Calculated properties

| Crystal | Symmetry | Method | V/N [Å³/atom] | experiment |
|---|---|---|---|---|
| NaFePtO4 | P21/c, monoclinic | r2SCAN+U | 10.7 | - |
| TiV2C3 | C2/m, monoclinic | DFT (r2SCAN) | 9.3 | - |
| beta-arsenic(III) telluride | R-3m, rhombohedral | r2SCAN+rVV10 | 28.4 | As2Te3 (C2/m): volume 28.25 Å³/atom (diffraction) |
| Sc2SbI2 | P-3m1, trigonal | DFT (r2SCAN) | 31.6 | - |